First-principles data

Compound	Symmetry	Case	Method	Remark	Result	expt.
Pb3HfSn2O9	P4/mmm	at 5 GPa	PBE	-	calculated band gap 2.02 eV	-
InAl2GaAs3Sb	P1	-	vdW-DF-cx	doubtful: it includes the strain energy of another functional's geometry	formation energy per atom -0.29 eV per atom	-
CrCoBr4	Cmmm	at 2 GPa	PBEsol	-	average volume per atom 21.5 Å³ per atom	-
PbBi2RuO6	R32	6 GPa	r²SCAN	doubtful	average electron effective mass 4.03 m_0	-
ordered GeS0.5Te0.5	Pm	+0.8% equibiaxial strain in (001)	PET-OMat-S (machine-learned potential)	-	lowest zone-centre optic mode frequency (negative when imaginary) 69.15 cm⁻¹	-
Ti2Ta3NbN6	P-6m2	lattice fixed to that of Hf2Ta3NbN6	PBEsol	-	average distance from each atom to its closest neighbor 2.200 Å; average of the 6 shortest interatomic distances from the Ti site 2.196 Å	-
B3N2P	Imm2	-	PET-OMat-S (machine-learned potential)	-	formation energy per atom -0.56 eV per atom	-
PbSi3C2Ge2	Cm	-	MACE-MPA-0 (machine-learned potential)	without LO-TO splitting	highest-frequency Γ mode without LO–TO splitting 662 cm⁻¹	-
NiO	R-3m	+1.2% uniaxial strain along [0001]	revPBE	-	highest spin moment of any atom 1.342 μB	unstrained NiO (NaCl type, rhombohedrally distorted, R-3m): ordered moment = 1.8 μB (for Ni)
Hf3SiNb2N6	P-3m1	-	revPBE	-	N(E) within ~0.4 eV of EF 0.336 states/eV per atom	-
Gd2O3	P6/mmm	-	LAK	-	average volume per atom 20.0 Å³ per atom	Gd2O3 (Ia-3): volume = 15.70 Å³/atom (diffraction)
InGa3N3Sb	P3m1	-0.5% biaxial strain in the (0001) plane	rev-vdW-DF2	-	lattice constant a 3.186 Å; cell parameter along the c axis 14.41 Å; density 6.393 g cm⁻³; average distance from each atom to its closest neighbor 2.084 Å; shortest bond length from In to its first coordination sphere 2.246 Å; d_max from In to its first coordination shell 2.246 Å	-